monoclinic tantalum pentoxide (Ta2O5) in C2/m, no. 12 was studied in AM05 (remark: doubtful: a label or description may not fit the structure that was computed), where its V/N equals 18.0 Å³/atom. Measurements on Ta2O5 (Pmmm) find a volume of 12.73 Å³/atom (diffraction). Cu2ScInW4O16 in C2 was studied in r²SCAN, where its V/N equals 11.5 Å³/atom. Within LDA, cubic Cu4AgHf in F-43m, no. 216 is found to have a V/N of 13.0 Å³/atom. monoclinic potassium nitrite (KNO2) in Cm, no. 8 was studied in MS-B86bl, where its V/N equals 20.9 Å³/atom. When it is measured, the volume is 18.41 Å³/atom (diffraction). Within HSE06, orthorhombic La3P2S in Immm, no. 71 is found to have a V/N of 26.8 Å³/atom. hexagonal Pd2Ge in P-62m, no. 189 (+3% biaxial strain in the (0001) plane) was studied in SevenNet-l3i5 (machine-learned potential), where its V/N equals 15.5 Å³/atom. Within r2SCAN+D3(BJ), cubic hydrogen (H) in Pa-3, no. 205 (at 1 GPa) (remark: doubtful: two programs disagree under rVV10) is found to have a V/N of 8.4 Å³/atom. Within r²SCAN, Al6N5As in P31m is found to have a V/N of 11.9 Å³/atom.